rhombohedral ZnSnAsSb [#160] was studied in rev-vdW-DF2, where its calculated band gap equals 0.00 eV.
Within HSE, hexagonal CdS(101̄0) [#186] (7.3-Å-thick slab) is found to have a calculated smallest direct gap of 2.346 eV. Experiment gives bulk CdS (sphalerite, F-43m) a band gap of 2.42 eV (298 K).
Within PBE0, tetragonal ReNCl₄ [#79] is found to have a calculated gap between filled and empty levels of 2.492 eV.
Within GGA-PBEsol, Br substituting for S (site 2 of 2) in Cd4S3Se [R-3m] (1 in 12) is found to have a density of states within about 0.4 eV of the Fermi level of 0.065 states/eV per atom.
Within GGA-PBE, the (001) surface of Ni3Al4 [C2/m] (4.6 Å film) is found to have a work function of 4.33 eV.
Within GGA-PBE, an Al-for-Sn substitution in cubic Nb₄Co₄Sn₃Pb [#215] (1 in every 6 substituted) (remark: doubtful: it includes the strain energy of another functional's geometry) is found to have a substitution energy of 0.19 eV.
Within SCAN, monoclinic K₄AgAuSb₂ [#12] (remark: doubtful: it includes the strain energy of another functional's geometry) is found to have a formation energy of -0.55 eV/atom.
A neutral Fe self-interstitial in CdI2-type FeI₂ (supercell size: 24 atoms, chemical potential limit: I-rich) was studied in rev-vdW-DF2, where its formation energy equals 2.54 eV.
Within MACE-MPA-0 (machine-learned potential), Ga substituting for Cd in CdSnF6 [R-3] (1 in 4) (remark: doubtful: it relaxed to a cell whose proportions differ from the given one's by over 8%) is found to have a substitution energy of -1.05 eV.
Within rev-vdW-DF2, a Hf-for-In substitution in monoclinic InVC₂ [#8] (11.1% Hf-doped, at a (112̄0) biaxial strain of +1.5% (ordered structure's axes)) is found to have a calculated widest gap near the Fermi level of 0.611 eV and a calculated gap between filled and empty levels of 0.000 eV.
Within PET-OMat-S (machine-learned potential), tetragonal ZrMn₄Al₈ [#139] is found to have an elastic constant C44 of 73.02 GPa and a Poisson's ratio (Hill average) of 0.223.
monoclinic Pt₂AuAg(010) [#12] (5.6-Å-thick slab) was studied in WC, where its calculated band gap equals 0.00 eV.
A neutral P vacancy (next to 1 Al and 3 Ga) in InGaAlP3 [P3m1] (24-atom cell, from the pure elements) was studied in GGA-PBEsol (remark: doubtful), where its formation energy equals 3.23 eV.
Within GGA-PBEsol, an atomically thin sheet of Sn₄S₃O is found to have an electron affinity of 3.45 eV.
orthorhombic ordered NbAs₀.₅P₀.₅(010) [#44] (5.1-Å-thick slab) was studied in SevenNet-0 (machine-learned potential), where its surface energy equals 1.88 J/m2.
Within optB86b-vdW, the (010) surface of BaNCSCl [P21/m] (9.1 Å film) is found to have an ionization energy of 5.82 eV.
orthorhombic InAl₂P₂As [#44] was studied in SCAN, where its hole mass (harmonic mean over directions) equals 0.281 m_e.
Within PET-OMat-S+D3(BJ) (machine-learned potential), the (11-20) surface of InGaSb2 [P3m1] (6.8 Å film) is found to have a surface energy of 0.53 J/m2.
Within MACE-MPA-0 (machine-learned potential), Ni3Sn2Sb2 [C2/m] is found to have a volume of 18.7 Å³/atom.
Within r²SCAN+D4, rhombohedral ordered Hg₀.₅Zn₀.₅Te(112̄0) [#160] (11.1-Å-thick slab) (remark: doubtful: it includes the strain energy of another functional's geometry) is found to have a surface energy of 0.28 J/m2.
rhombohedral BaMgC₂O₆(112̄0) [#166] (7.5-Å-thick slab) was studied in PBE0@PBE, where its calculated band gap equals 6.50 eV.
Within GGA-PBEsol, the (0001) surface of beta-Ge3N4 [P63/m] (4.6 Å film) is found to have a surface energy of 2.24 J/m2.
Within r²SCAN, trigonal Ga₃PAs₂ [#156] is found to have a calculated widest gap near the Fermi level of 1.036 eV and a calculated gap between filled and empty levels of 1.036 eV.
Within GGA-PBE, cubic CsO₄Cl(110) (5.7-Å-thick slab) (remark: doubtful: the cells may differ in a second way, such as a distortion that only some of them made, so their differences needn't come from the stated change) is found to have an electron affinity of 1.70 eV.
trigonal HfSnSSe₃ [#156] was studied in r²SCAN+D3(BJ), where its lattice constant a equals 3.745 Å and its lattice constant c equals 12.27 Å.
The (111) surface of L12 MgAg3 [Pm-3m] (9.4 Å film) was studied in GGA-PBEsol, where its surface energy equals 0.99 J/m2.
Within GGA-PBEsol, trigonal Sn₃Si₈Ge [#157] is found to have a calculated gap between filled and empty levels of 0.000 eV.
Within HSE, an atomically thin sheet of monoclinic ordered MoS₁.₅Te₀.₅ [#11] (number of layers: 1) (remark: doubtful) is found to have an electron affinity of 3.37 eV.
Within vdW-DF-C09, orthorhombic TaTiO₄ [#65] is found to have a density of states within about 0.2 eV of the Fermi level of 0.541 states/eV per atom, a spin polarisation near the Fermi level of 47.63 % and a largest spin moment on one atom of 0.465 μB.
Within SevenNet-0 (machine-learned potential), ZnAl2O4 [Cmcm] is found to have a volume of 9.0 Å³/atom. In experiments on ZnAl2O4 (Fd-3m), the volume is 9.44 Å³/atom (diffraction).
Within SevenNet-l3i5 (machine-learned potential), a neutral O vacancy (site 3 of 4) in monoclinic Mg₂ZnO₃ [#10] (24-atom host supercell, chemical potentials taken from the elemental phases) is found to have a formation energy of 5.64 eV.
InGaSSe [R3m] was studied in PBE+D3(BJ), where its hole mass (harmonic mean over directions) equals 0.230 m_e, its shear modulus (Hill average) equals 18.67 GPa, its Young's modulus (Hill average) equals 46.71 GPa, its elastic constant C11 equals 84.38 GPa and its elastic constant C12 equals 24.89 GPa.